## C9Fe3O9Te2 [P-1]
r²SCAN+rVV10 results
unit cell dimension a: 6.853 Å
unit-cell edge length b: 9.169 Å
c lattice constant: 12.90 Å
density: 2.986 g/cm^3
mean nearest-neighbor separation: 1.345 Å
minimum first-shell distance around Fe: 1.736 Å
lab value: a = 6.947 Å (crystal structure determination, on the paper's own axes)

## CaCoSb2 [P4/nmm], at 2 GPa
DFT-LDA results
DOS within ~0.2 eV of E_F: 0.583 states/eV per atom
spin polarization near the Fermi level: 7.05 %
highest spin moment of any atom: 0.510 Bohr magnetons
orbital part of the moment on the most strongly magnetic element: 0.037 Bohr magnetons

## Fe2Rh5Pt [I4/mmm, #139]
PET-OMat-S (machine-learned potential) results
G_Hill: 105.4 GPa
E_Hill: 231.7 GPa
elastic stiffness constant C11: 264.1 GPa
elastic stiffness constant C12: -28.37 GPa
elastic stiffness constant C13: 52.47 GPa
elastic stiffness constant C33: 185.8 GPa

## Cu6GeO8 [Fm-3m, #225], at 6 GPa
r2SCAN meta-GGA results
theoretical VBM–CBM gap: 0.00 eV

## HfSn2PtS8 [P3m1, #156]
r²SCAN+rVV10 results
E_f: -0.88 eV/atom

## C4H5BrN2O [P-1, #2], at 1 GPa
rVV10 results
remark: without LO-TO splitting
maximum zone-center phonon frequency (no LO-TO splitting): 3490 cm⁻¹

## LiBGeO4 [I-4, #82], +1% biaxial strain in the (110) plane
HSE06@PBE results
theoretical VBM–CBM gap: 6.60 eV

## MgAu5Ag2 [I4/mmm]
PET-OMAD-S (machine-learned potential) results
volume: 16.8 Å³/atom

## ordered InTe0.5S0.5 [Ima2, #46], +2.4% biaxial strain in the (001) plane, other dimensions held
GGA-PBEsol results
ΔE vs. the undeformed cell: 5.879 meV atom⁻¹
mean in-plane stress (negative in compression): 1.375 GPa

## Hf3CdC2 [P6_3/mmc, #194], +0.8% biaxial strain in the (11-20) plane
r2SCAN meta-GGA results
unit cell dimension a: 3.306 Å
c lattice constant: 20.43 Å
density: 11.61 g/cm^3
mean nearest-neighbor separation: 2.407 Å
minimum first-shell distance around Hf: 2.226 Å
longest Hf–neighbour distance in the first coordination sphere: 2.368 Å

## K2Cu2STe [Amm2, #38], on the lattice of Rb2Cu2STe
HSE06 hybrid DFT results
average electron effective mass: 0.40 m_e

## Au3Cu [Pmmn, #59], -1.6% biaxial strain in the (001) plane
r2SCAN meta-GGA results
DOS within ~0.2 eV of E_F: 0.281 states/eV per atom
ΔE vs. the undeformed cell: 4.700 meV atom⁻¹
mean in-plane stress (negative in compression): -2.759 GPa

## NaAgGaBO4 [I-4]
GGA-PBEsol results
theoretical E_g^dir: 2.160 eV

## Pd6Cu2B [Fm-3m], on the lattice of Pd6Ag2B
HSEsol results
theoretical VBM–CBM gap: 0.00 eV

## TaF3Br [C2/m, #12]
SevenNet-0+D3(BJ) (machine-learned potential) results
remark: doubtful: it relaxed to a cell whose proportions differ from the given one's by over 8%
volume: 20.2 Å³/atom

## Cu2CoSn [F-43m, #216]
SevenNet-0 (machine-learned potential) results
volume: 13.8 Å³/atom